First-principles data

Measurements on SrCu4Sn2 (I4/mcm) find a = 8.176, c = 7.799 Å (single crystal, diffraction). With GGA-PBEsol, we obtain for SrCu<sub>4</sub>Sn<sub>2</sub> intermetallic in I4/mcm a lattice constant a of 8.070 Å and a lattice constant c of 7.761 Å. Calculations on Rb<sub>2</sub>SbF<sub>5</sub> (rubidium pentafluoroantimonate(III)) in Cmcm with r²SCAN yield a volume of 18.6 Å³/atom. With r²SCAN, we obtain for ordered In<sub>0.75</sub>Ga<sub>0.25</sub>Se in Pm-3m (remark: doubtful) a shear modulus (Hill average) of 22.84 GPa, a Young's modulus (Hill average) of 60.87 GPa, an energy of mixing from InSe and GaSe in the Fm-3m structure of 7.942 meV/atom, a Poisson's ratio (Hill average) of 0.333, a longitudinal speed of sound in a polycrystal of 3.804 km/s and a transverse speed of sound in a polycrystal of 1.905 km/s. Calculations on NaLi2AgI4 in Aem2 with HISS yield a volume of 36.1 Å³/atom. Calculations on a Mg-on-In substitution (Mg<sub>In</sub>) (site 1 of 3) in indium aluminum antimonide In<sub>5</sub>Al<sub>2</sub>Sb<sub>7</sub> in P1 (1-in-10 replacement) with AM05 yield a theoretical widest gap near the Fermi level of 0.212 eV and a theoretical gap between filled and empty levels of 0.000 eV. With BLYP, we obtain for ordered PbS<sub>0.2</sub>Se<sub>0.6</sub>Te<sub>0.2</sub> in I4mm a theoretical band gap of 0.57 eV. With HSEsol, we obtain for Ca3Ni7SiGe in R3m a theoretical band gap of 0.00 eV. Calculations on the (10-10) facet of MgGdAg intermetallic in P-62m (thickness t = 6.6 Å) with HSE (remark: not the ground state) yield a theoretical band gap of 0.00 eV. With PBEsol+DMFT, we obtain for Al substituting for In in ZrNi4In in F-43m (1 in 4) a largest lasting moment of a d shell in the paramagnet of 0.086 μB and a largest instantaneous moment of a d shell of 1.022 μB. With r²SCAN, we obtain for HfAl3 in Fmmm a reflectance at 589 nm of 51.11 %, a refractive index at 589 nm of 4.796, a refractive index at 193 nm of 1.175 and an extinction coefficient at 193 nm of 2.742. Calculations on an As-on-Se substitution (As<sub>Se</sub>) (next to 2 Cd and 2 Zn) in cadmium zinc selenide Cd<sub>2</sub>ZnSe<sub>3</sub> in Imm2 (1-in-15 replacement) with HSE (remark: doubtful: it includes the strain energy of another functional's geometry) yield a substitution energy of 2.57 eV. With r²SCAN, we obtain for a Zr-on-Hf substitution (Zr<sub>Hf</sub>) in hafnium nitride Hf<sub>3</sub>N in P6<sub>3</sub>22 (1-in-18 replacement) a density of states within about 0.4 eV of the Fermi level of 0.454 states/eV per atom. With TM, we obtain for Sb substituting for S in β-GaS in P63/mmc (1 in 16) a theoretical gap between filled and empty levels of 0.000 eV. With GGA-PBEsol, we obtain for the (001) facet of La<sub>3</sub>Co intermetallic in Pnma (thickness t = 9.7 Å) a surface energy of 1.04 J/m2. Calculations on the molybdenum cobalt nickel silicide MoCoNi<sub>2</sub>Si<sub>5</sub> in Imm2 with HSE (remark: doubtful: it includes the strain energy of another functional's geometry) yield a formation energy of -0.24 eV/atom. Calculations on a Co-on-Fe substitution (Co<sub>Fe</sub>) in potassium lanthanum iron oxide KLaFe<sub>2</sub>O<sub>6</sub> in P4/mmm (1-in-8 replacement) with GGA-PBEsol yield a substitution energy of 1.12 eV. With r2SCAN-L, we obtain for the (11-20) surface of InAlSe2 in R3m (3.7 Å film) a theoretical band gap of 1.02 eV. With SevenNet-l3i5 (machine-learned potential), we obtain for Pb<sub>4</sub>Cd<sub>3</sub>Te<sub>3</sub>Se<sub>4</sub> in Cm a volume of 29.8 Å³/atom. Calculations on the (101) facet of Zr<sub>4</sub>CoAg intermetallic in P4/mcc (thickness t = 8.3 Å) with r2SCAN+rVV10 yield a surface energy of 1.90 J/m2. Calculations on an ordered LaAgSi<sub>0.5</sub>Sn<sub>0.5</sub>(11-20) slab in P3m1 (thickness t = 9.3 Å) with r²SCAN yield a work function of 3.41 eV. Calculations on a slab cut parallel to the (100) plane of MgPtIn intermetallic (approximately 14 Å thick, with Sn on the outermost In sites) with GGA-PBEsol yield a work function of 4.09 eV. Calculations on ordered ScTe<sub>0.5</sub>Se<sub>0.5</sub> in P4/mmm with rMS-RPBEl yield a density of states within about 0.4 eV of the Fermi level of 0.723 states/eV per atom and an energy of mixing from ScSe and ScTe in the Fm-3m structure of 57.49 meV/atom. Calculations on CaMnF6 in C2/m with HSE yield a volume of 16.0 Å³/atom. With MGGAC, we obtain for Ga<sub>4</sub>NPAs<sub>2</sub> in Pmm2 (remark: doubtful: the average over energy may be far from the value at the Fermi level itself, and can even change the other way) a density of states within about 0.4 eV of the Fermi level of 0.017 states/eV per atom.